First-principles data

r2SCAN+D3(BJ) run on tungsten sulfide selenide (WSeS) (space group C2/m), freestanding sheet, 1L finished: ionization energy = 5.57 eV
MACE-MPA-0 (machine-learned potential) run on diamond cubic elemental silicon, (001) face, film thickness: 13.6 Å, termination: H finished: surface energy relative to the bulk and H2 molecules = 0.525 J/m²
DFT (PBEsol) run on ordered Ta0.25Nb0.75 (space group Fm-3m) finished: volume = 17.5 Å³ per atom
DFT (PBEsol) run on indium aluminum oxide (InAlO3) (space group R3c), (11-20) face, d_slab = 5.2 Å finished: ionization energy = 6.46 eV
vdW-DF-cx run on Mn2P2As3Br3 (space group P31m) finished: magnetic moment = 0.87 μB per atom
HSE06@PBE run on lithium calcium germanate (Li2CaGeO4) (space group I-42m), (100) face, d_slab = 10.3 Å finished: computed smallest direct gap = 5.343 eV
WC+SOC run on Nb2AsP (space group Imm2), (010) surface, 5.1 Å film finished: computed band gap = 0.00 eV
PBE+D3(BJ) run on hcp zinc metal, (0001) face, d_slab = 9.8 Å finished: surface energy = 0.78 J/m²; vs experimental value: surface energy = 0.575 J/m² (hcp, single crystal, (0001) face, cleavage)
DFT (PBE) run on CGeSiSn (space group R3m), substitutional bismuth impurity at the germanium site (Bi_Ge) (3-fold site), 1 in every 8 substituted finished: density of states within about 0.4 eV of the Fermi level = 0.207 states/eV per atom
DFT (r2SCAN) run on yttrium orthoniobate (YNbO4) (space group P2/c) finished: computed band gap = 3.84 eV; vs experimental value: YNbO4 (C2/c): optical gap = 4.3 eV (luminescence excitation spectrum)
r2SCAN+SOC run on Ge2SSnTe2 (space group Cm) (remark: doubtful: it includes the strain energy of another functional's geometry) finished: formation energy = -0.14 eV per atom
r2SCAN+rVV10 run on iridium germanide (IrGe) (space group Pnma) finished: density of states within about 0.2 eV of the Fermi level = 0.522 states/eV per atom
hybrid DFT (HSE06) run on cubic antiperovskite Ca3GeO finished: computed band gap = 0.48 eV; vs experimental value: Ca3GeO (Imma): optical gap = 0.8 eV (from a Tauc plot for a direct gap, at room temperature, by diffuse reflectance, on a pressed powder)
DFT (PBEsol) run on Ge3S2Se2Sn2Te (space group Cm) finished: electron effective mass = 0.16 electron masses
r2SCAN+D3(BJ) run on HfTiS2Se2 (space group P2/m), sheet, 1 layer finished: electron affinity = 5.51 eV
WC run on MnZn (space group Pm-3m), (110) surface, 4.2 Å film (remark: not the ground state) finished: density of states within about 0.2 eV of the Fermi level = 1.464 states/eV per atom, spin polarisation near the Fermi level = -64.18 %, largest spin moment on one atom = 3.421 μB
DFT (PBEsol) run on Fe3Sn (space group P63/mmc), (0001) surface, 8.5 Å film finished: surface energy = 1.70 J/m²
WC run on stannic sulfide (SnS2) (space group I-42d), (110) face, d_slab = 9.7 Å finished: surface energy = 0.60 J/m²
PET-OMat-S+D3(BJ) (machine-learned potential) run on SeTeW (space group P-3m1), freestanding sheet, 1L finished: cleavage energy = 0.59 J/m²
DFT (r2SCAN) run on CO4Si (space group I41md), substitutional gallium impurity at the carbon site (Ga_C), x_Ga = 12.5% finished: net spin moment of the cell = 1 μB, largest spin moment on one atom = 0.382 μB
DFT (LDA) run on C54 titanium disilicide, (001) face, d_slab = 6.3 Å finished: work function = 3.99 eV; vs experimental value: TiSi2 (Fddd): work function = 3.95 eV
DFT (PBEsol) run on platinous iodide (PtI2) (space group P-1), substitutional gold impurity at the platinum site (Au_Pt), 1 in every 12 substituted finished: substitution energy = 0.46 eV
DFT (PBEsol) run on hafnium molybdenum arsenide (HfMoAs2) (space group Imm2), neutral arsenic monovacancy (V_As) (next to 4 Hf and 2 Mo), vs. pure elements, 36 atoms/cell finished: formation energy = 3.59 eV
r2SCAN+D3(BJ) run on molybdenum tungsten sulfide (MoW2S6) (space group Cm), freestanding sheet, N = 2 layers (remark: doubtful) finished: electron affinity = 4.22 eV
DFT (PBE) run on K2TaNbO6 (space group Fm-3m), neutral O vacancy, 30-atom cell, from the pure elements finished: formation energy = 5.62 eV
MS2 run on graphite (C) (space group P63/mmc), neutral H interstitial, 36-atom cell, from the pure elements (remark: doubtful: it includes the strain energy of another functional's geometry) finished: formation energy = 1.49 eV
DFT (PBEsol) run on manganese monophosphide (MnP) (space group Pnma), (001) face, d_slab = 5.8 Å (remark: doubtful) finished: density of states within about 0.2 eV of the Fermi level = 1.347 states/eV per atom
DFT (PBE) run on As4GaIn5P2 (space group P1), substitutional zinc impurity at the indium site (Zn_In) (site 1 of 5), 1 in every 10 substituted finished: lattice constant a = 4.209 Å, lattice constant b = 7.346 Å, lattice constant c = 11.26 Å, mean distance from the doped site to its 4 nearest neighbours = 2.457 Å, change in volume per atom = -2.532 %
DFT (r2SCAN) run on intermetallic IrPt, (010) thin film, thickness ≈ 8 Å finished: work function = 5.61 eV
DFT (r2SCAN) run on MnP-type chromium monoarsenide, (010) face, d_slab = 3.6 Å finished: magnetic moment = 1.50 μB per atom
MACE-MPA-0 (machine-learned potential) run on scandium aluminum bismuth oxide (Sc2AlBiO6) (space group R3) finished: bulk modulus = 142 GPa
DFT (LDA) run on nickel indium antimonide (Ni2InSb) (space group Pmn21), (100) face, d_slab = 5.8 Å finished: density of states within about 0.2 eV of the Fermi level = 0.657 states/eV per atom